Calculated properties

Task: estimate the phonons alone in r2SCAN, at 300 K result for B1 ScS.
Answer: r2SCAN electron mean free path at 300 K, including any spin-orbit correction 2.8 nm and ρph(300 K) 31.76 μΩ-cm
When it is measured, the resistivity is 20 μΩ cm (300 K).

Task: estimate the an independent-particle absorption spectrum (r2SCAN, shifted to HSE06's gap) result for SnCs2P2 (space group Ibam) (gap: HSE06, wavelength: 589, thickness: 500).
Answer: theoretical offset of the absorption edge above Eg 0.37 eV, real refractive index (589 nm) 2.64 and birefringence at a wavelength of 589 nm 0.355

Q: What does r2SCAN give for Cu6LaCa2 (space group P6/mmm)?
A: The ωp,min over all directions is 4.00 eV, the largest plasma energy ħω_p along any direction is 4.97 eV, the Drude plasma frequency for E ∥ a is 4.97 eV, the unscreened plasma frequency along b is 4.97 eV, the ωp,c is 4.00 eV and the vF (rms) is 5.50 10⁵ m/s.

Q: What does r2SCAN give for InCd2CuSe4 (space group I-42m)?
A: The D_calc is 5.60 g/cc, the decomposition energy (negative if stable) is 9 meV per atom and the E_coh per atom is 2.97 eV/atom.

Q: What does Boltzmann equation in PBEsol give for SnCa3N3 (space group R-3) (temperature: 300)?
A: The mean κL at 300 K (BTE, PBEsol) is 4.07 W/(m·K), the smallest principal value of the PBEsol BTE lattice thermal conductivity tensor at 300 K is 3.34 W/(m·K), the lattice thermal conductivity anisotropy κ_max/κ_min at 300 K (PBEsol, BTE) is 1.33, the average fractional linewidth Γ/ω at T = 300 K from the phonon BTE with PBEsol force constants is 3.03 % and the coherence fraction κC/κL at 300 K (PBEsol, BTE) is 9.08 %.

Task: estimate the phonons alone in r2SCAN, at 300 K result for ZnTi3O (space group Cmcm).
Answer: r2SCAN electron mean free path at 300 K, including any spin-orbit correction 3.2 nm and ρph(300 K) 44.98 μΩ-cm

Q: What does HSE06 give for wurtzite-stannite Cu2ZnGeS4 (space group Pmn21)?
A: The enthalpy of formation is -0.6 eV/atom.

Q: What does HSE06 give for ilmenite-type MgSnO3 (space group R-3)?
A: The κL along a at 300 K (HSE06, BTE) is 13.24 W/(m·K), the phononic thermal conductivity κph parallel to the crystallographic b axis at 300 K from the BTE at the HSE06 level is 13.24 W/(m·K), the κL along c at 300 K (HSE06, phonon BTE) is 11.99 W/(m·K), the phonon mean free path at which the normalized cumulative κL reaches 0.5 (BTE with HSE06, T = 300 K) is 84.6 nm, the isotropic average of κl at 300 K in the absence of isotopic disorder (HSE06 Boltzmann transport calculation) is 13.12 W/(m·K) and the four-phonon scattering fraction for heat-carrying phonons at 300 K (BTE, HSE06) is 3.9 %.
Experimentally, MgSnO3 (phase not stated) has a thermal conductivity of 0.0808 W/(cm K) (321.7 K, bulk density 5.18 g/cm3, water absorption 0.26%).